First-principles data

According to HSE06+D3, 12H polytype of CdI2 [P-3m1, No. 164] has a mean atomic volume of 37.2 A^3/atom. Measurements on CdI2 (P3m1) find a volume of 35.45 Å³/atom (diffraction).
According to HISS, Cl_I in SrFeO6I [P312, No. 149] (1-in-6 replacement) (remark: not the ground state) has a computed widest DOS gap near the Fermi level E_F of 3.734 eV, a computed E_gap (HOMO-LUMO) of 3.734 eV, a net spin magnetic moment per cell of 30 μB and a max. atomic spin moment m_s of 4.233 μB.
At the HSE level, the (010) surface of YSc2Hf3N6 [C2/m, No. 12] (thickness t = 4.8 Å) shows a work function φ of 2.77 eV.
According to r²SCAN, ordered ZnSe0.375Te0.625 [Cm, No. 8] has a computed widest DOS gap near the Fermi level E_F of 1.237 eV and a computed E_gap (HOMO-LUMO) of 1.237 eV.
According to r²SCAN, LaRh2B2N [I4/mmm] has a computed band-gap energy of 0.00 eV.
At the GGA-PBEsol level, Mn_Cr in CrVMoO7 [P-1, No. 2] (1-in-4 replacement) shows a computed widest DOS gap near the Fermi level E_F of 0.383 eV and a computed E_gap (HOMO-LUMO) of 0.383 eV.
According to r²SCAN, neutral V_Sc in YSc2InN4 [Pmmm, No. 47] (32-atom supercell) has an avg. 1NN radial relaxation around the defect (+ outward, − inward) of 0.182 Å and a maximum change in position of a host atom of 0.202 Å.
According to mBEEF, BaMg2Au3 [P4/mmm] has a DOS within ~0.4 eV of E_F of 0.421 states/eV per atom.